YAl2 (I4/mmm)
functional: GGA-PBEsol
theoretical energy band gap: 0.00 eV
experiment: YAl2 (Fd-3m): band gap 0 eV (a metal, no gap)

SrKCO3F (P-6m2), under biaxial strain of -2% in the (0001) plane
functional: HSE06@PBE
theoretical energy band gap: 6.02 eV
experiment: unstrained SrKCO3F (P-6m2): optical gap 6.36 eV (single crystal, UV transmission cut-off wavelength)

Zr2BiSb (R3m), -2.25% uniaxial strain along [0001], other dimensions held
functional: HISS
theoretical energy band gap: 0.00 eV

γ-indium monoselenide
functional: HLE17
theoretical energy band gap: 0.87 eV
experiment: band gap 1.26 eV (300 K, Photoluminescence)

FeC2N2SeS (Cm)
functional: HSE06
remark: not the ground state
theoretical energy band gap: 2.46 eV

rutile niobium dioxide, using the MoO2 cell parameters
functional: HSE06
theoretical energy band gap: 0.00 eV
experiment: unstrained NbO2 (I41/a): band gap 0.88 eV

RuRhPtAl3 (Amm2), -1.5% biaxial strain in the (001) plane
functional: HSE06
theoretical energy band gap: 0.00 eV

Ag3KSe2 (P-3m1)
functional: r2SCAN50
theoretical energy band gap: 4.64 eV
experiment: Ag3KSe2 (C2/m): optical gap 1.0 eV (roughly, an indirect gap, at an unstated temperature, by UV–vis spectroscopy)